According to r²SCAN, Ba3In2Pd7 (space group #12) has a V/N of 21.9 Å3/atom.
At the r²SCAN+SOC level, GeLaZn3 (space group #42) shows a V/N of 19.3 Å3/atom.
At the r²SCAN level, Mg2MoWN4 (space group C2/m) shows a V/N of 9.7 Å3/atom.
At the r²SCAN level, Co2Fe5Ni5 (space group #12) shows a V/N of 11.2 Å3/atom.
According to GGA-PBEsol, Cu4NbTi4W3 (space group #107) has a V/N of 14.5 Å3/atom.
At the GGA-PBEsol level, Ca4In2O (space group I41/amd) shows a V/N of 23.2 Å3/atom.
At the HSE level, N3WY (space group #12) shows a V/N of 14.3 Å3/atom.
According to r²SCAN, beta-YF3-type F3Yb has a V/N of 11.7 Å3/atom. Measurements on it find a volume of 11.68 Å³/atom (diffraction).
At the PET-OMat-S (machine-learned potential) level, Pb10Mg2Te3Se6S3 (space group I4/mmm) shows a V/N of 29.5 Å3/atom.
At the PET-OMAD-S (machine-learned potential) level, N4Ti3V2 (space group #12) shows a V/N of 9.8 Å3/atom.
At the r²SCAN level, SnS (space group P4/nmm) (remark: doubtful: it relaxed to a cell whose proportions differ from the given one's by over 8%) shows a V/N of 26.7 Å3/atom. In the lab, SnS (Pnma) shows a volume of 24.54 Å³/atom (diffraction).
According to GGA-PBEsol, Mg2Pb3S3Se2 (space group #160) has a V/N of 23.5 Å3/atom.
At the GGA-PBEsol level, CaInMg (space group #129) shows a V/N of 27.2 Å3/atom.
According to GGA-PBEsol, In2Lu6O5S7 (space group #1) has a V/N of 18.9 Å3/atom.
At the HSE level, GeI4KRb (space group #63) shows a V/N of 44.8 Å3/atom.
According to r²SCAN, In2S (space group #157) has a V/N of 25.6 Å3/atom.
According to HISS, Al2Co3Hf3InIr3 (space group #44) has a V/N of 15.4 Å3/atom.
At the GGA-PBEsol level, Ni3Si4 (space group #12) shows a V/N of 12.4 Å3/atom.
According to rVV10, ordered Sn0.5Ge0.5Se (space group #14) has a V/N of 27.0 Å3/atom.
At the PET-MAD-S 1.6 (machine-learned potential) level, Cd3Ga3V (space group #166) shows a V/N of 18.9 Å3/atom.
At the r²SCAN level, CrB-type GeY shows a V/N of 22.7 Å3/atom.
At the GGA-PBEsol level, Ba2CaGe3La3Sn3 (space group #5) shows a V/N of 30.1 Å3/atom.
According to HSE, Fe6In2Pb3Sn (space group #44) (remark: not the ground state) has a V/N of 20.5 Å3/atom.
At the GGA-PBEsol level, AgKSe (space group #129) shows a V/N of 25.1 Å3/atom. Experiment gives it a volume of 25.84 Å³/atom (diffraction).